{"formula": "BaWO3(SeO3)", "sg": "P2_1/c", "xc": "hybrid DFT (HSE06)", "computed band gap [eV]": 5.01}
{"formula": "Cs2PbI2Br2", "sg": "I4/mmm", "xc": "hybrid DFT (HSE06)", "computed band gap [eV]": 2.67}
{"formula": "Zr3Al", "sg": "Pmmn", "xc": "DFT (r2SCAN)", "computed band gap [eV]": 0.00, "measured": "Zr3Al (Pm-3m): band gap = 0 eV (a metal, no gap)"}
{"formula": "CuSbAsTe", "sg": "R-3m", "xc": "hybrid DFT (HSE06)", "computed band gap [eV]": 0.00}
{"formula": "Tl2PbCrCl6", "sg": "P-1", "xc": "hybrid DFT (HSE06)", "computed band gap [eV]": 2.76}
{"formula": "Cs5LiFe2F12", "sg": "R-3m", "xc": "hybrid DFT (HSE06)", "computed band gap [eV]": 5.35}
{"formula": "YMg6Zr", "sg": "P4/mmm", "xc": "DFT (r2SCAN)", "computed band gap [eV]": 0.00}
{"formula": "CdI2", "sg": "P-3m1", "xc": "r2SCAN+rVV10", "computed band gap [eV]": 2.65, "measured": "CdI2 (4-layer polytype, P-3m1): band gap = 3.1 eV (film, 150 nm, 295 K, optical absorption)"}
{"formula": "Ba5PdI4", "sg": "C2/m", "xc": "hybrid DFT (HSE06)", "computed band gap [eV]": 0.00}
{"formula": "Cs2Ni2US4", "sg": "C2/m", "xc": "hybrid DFT (HSE06)", "computed band gap [eV]": 0.78}
{"formula": "Ag2Au3Zn6", "sg": "Cmmm", "xc": "DFT (r2SCAN)", "computed band gap [eV]": 0.00}
{"formula": "Hf2SnN MAX phase", "sg": "P63/mmc", "xc": "DFT (r2SCAN)", "computed band gap [eV]": 0.00}